Boltzmann equation in r²SCAN+rVV10, with I's mass set to 300 gives orthorhombic GaGeI in Cmcm (temperature: 300, grain: 20, mass of: I, mass: 300.0) a mean LTC at 300 K and 20 nm grain size from BTE calculations with the r2SCAN meta-GGA after changing one element's atomic mass of 2.10 W/m·K. r²SCAN+DMFT at 600 K with U = 3 eV and a fixed double counting, paramagnetic, from the conductivity under 0.5 eV predicts that cubic Co4Ga3Ge in Im-3m (u: 3.0, double counting: fixed, bands: r2scan, kelvin: 600, wavelength: 5000) has a ħω_p (DMFT, σ(ω) integrated from 0 to 0.5 eV) of 4.50 eV. r²SCAN predicts that CdIn4As4Se in R3m has an electron-phonon coupling strength calculated with r2SCAN at a hole concentration of 0.1 per atom of 0.31, a logarithmic average phonon frequency ω_log at 0.1 holes per atom in r2SCAN of 9.9 meV, an anisotropic T_c at a doping of 0.1 holes per atom (r2SCAN) of 0.0 K and a superconducting critical temperature T_c at a hole concentration of 0.1 per atom in r2SCAN of 0.0 K. HSE gives hexagonal ZrAsH in P-6m2 a calculated E_g (direct) of 0.11 eV. r²SCAN+rVV10 gives the (10-17) surface of rhombohedral Y5CSe4 in R-3m a surface energy of 0.99 J/m^2. r²SCAN+U gives monoclinic Ni2V2O7 in P21/c a mean atomic volume of 11.4 A^3/atom. When it is measured, the volume is 11.33 Å³/atom (diffraction). r²SCAN predicts that ScPt2In2 in P-3m1 has a mean atomic volume of 20.0 A^3/atom. r²SCAN0 gives trigonal AlSiO3 in P-31m a net magnetic moment μ of 0.00 Bohr magnetons per atom. Boltzmann equation in PET-MAD, on a structure that the potential relaxed and DFT didn't predicts that rhombohedral Cd5Te4S in R3m (temperature: 300) has a ratio of coherences' conductivity κ_C to total lattice thermal conductivity at 300 K (Boltzmann equation, machine-learned force field) of 5.00 %, a four-phonon scattering fraction for heat-carrying phonons at 300 K (BTE, MLIP) of 30.0 %, a κ-weighted median phonon MFP (MLIP, BTE, 300 K) of 100.5 nm, an a-axis lattice thermal conductivity at 300 K (BTE, machine-learned potential) of 2.72 W/m·K, a bb component of the lattice thermal conductivity tensor at 300 K (BTE with MLIP force constants) of 2.72 W/m·K and a κ_L along c at 300 K (MLIP-BTE) of 3.07 W/m·K. r²SCAN predicts that the (2 0 3) surface of orthorhombic Pt2Cu in Pnma has a surface energy of 1.68 J/m^2. HSE gives thortveitite-type Ca2As2O7 a hole Fermi surface complexity factor (HSE06) of 2.5, a hole mass m_h along the lowest-mass direction with the HSE06 hybrid functional of 2.09 m₀, a m_h* in the heaviest direction (HSE06) of 4.01 m₀, a minimum vertical separation between the two highest valence bands near the VBM (HSE06) of 0.04 eV, an assured hole Fermi surface complexity factor (HSE06) of 1.2 and an assured hole DOS mass m_dh calculated with the HSE06 hybrid functional of 3.04 m₀. AMSET (on HSE06's bands) predicts that AgZn2GaO4 in I-42m has an electron drift mobility in the photodiode of 204.9 cm²/(V s) and a mobility μ_p of holes in the photodiode material of 3.0 cm²/(V s). r²SCAN+U+rVV10 predicts that triclinic Mg2VWO6 in P1 has a lowest optic-mode frequency ω_opt,min of 200 cm^-1. r²SCAN predicts that the (121) surface of ZnInAlSe4 in I-4 has a surface energy of 0.56 J/m^2. r²SCAN predicts that Mg2Pd3In in R-3m has a degree of current spin polarization (negative when minority-spin dominated) of 0.00 %, a minimum plasma frequency over all directions of 4.10 eV, a largest principal plasma frequency of 5.98 eV, a ρ × λ of 16.5 10⁻¹⁶ Ω m², a ρλ along the best axis of 11.3 10⁻¹⁶ Ω m² and a ρλ along the worst axis of 21.5 10⁻¹⁶ Ω m². r²SCAN+rVV10 gives the (1 0 0) surface of orthorhombic Y3BeGe2 in Pnma a WF of 3.56 eV. DD-r²SCANH with spin-orbit coupling gives trigonal Y2ScN3 in P-3m1 a calculated energy gap of 1.01 eV. isotropic Eliashberg theory in r²SCAN predicts that orthorhombic RuB2 has an isotropic Migdal–Eliashberg critical temperature of 0.5 K. In experiments on it, the superconducting temperature is 1.5 K (by magnetic susceptibility, on a polycrystal). r²SCAN+rVV10 predicts that SrZn2As2 in P-3m1 has a lattice thermal conductivity along the a axis at 300 K from the Boltzmann transport equation with r2SCAN of 6.57 W/m·K, a r2SCAN lattice thermal conductivity κ_L in the b direction at 300 K from the phonon Boltzmann equation of 6.57 W/m·K, a lattice thermal conductivity along [001] at 300 K obtained by solving the BTE with r2SCAN force constants of 3.78 W/m·K, a Λ at κ_cum/κ_L = 0.5 (r2SCAN phonon BTE, 300 K) of 49.3 nm, an isotopically pure average lattice thermal conductivity at 300 K (r2SCAN, BTE) of 5.69 W/m·K and a proportion of heat-carrying phonon scattering due to four-phonon interactions in an r2SCAN BTE calculation at 300 K of 7.5 %. r²SCAN predicts that cubic UNi4Cu in F-43m has a mass density of 11.45 g/cm^3, a formation energy with respect to competing phases of -13 meV/atom, a cohesive energy of the solid of 4.87 eV/atom and an electronic DOS g(E_F) of 0.56 per eV per atom. r²SCAN gives tetragonal AgCuZnSiTe4 in I-4 (temperature: 300) a maximum directional lattice thermal conductivity at 300 K from the Boltzmann transport equation with r2SCAN of 3.41 W/m·K, an isotopically pure average lattice thermal conductivity at 300 K (r2SCAN, BTE) of 3.28 W/m·K, a proportion of heat-carrying phonon scattering due to four-phonon interactions in an r2SCAN BTE calculation at 300 K of 16.5 %, a Λ at κ_cum/κ_L = 0.5 (r2SCAN phonon BTE, 300 K) of 99.9 nm, a lattice thermal conductivity along the a axis at 300 K from the Boltzmann transport equation with r2SCAN of 3.41 W/m·K and a r2SCAN lattice thermal conductivity κ_L in the b direction at 300 K from the phonon Boltzmann equation of 3.41 W/m·K. r²SCAN predicts that chalcopyrite CuAlSe2 has a maximum directional lattice thermal conductivity at 300 K from the Boltzmann transport equation with r2SCAN of 6.12 W/m·K. r²SCAN with the coupling to phonons gives 1H-CaAlSi in P-6m2 a Sommerfeld constant γ from r2SCAN of 4.16 mJ/(mol K²). r²SCAN gives orthorhombic GdMo2SiC in Cmcm a mean atomic volume of 16.3 A^3/atom.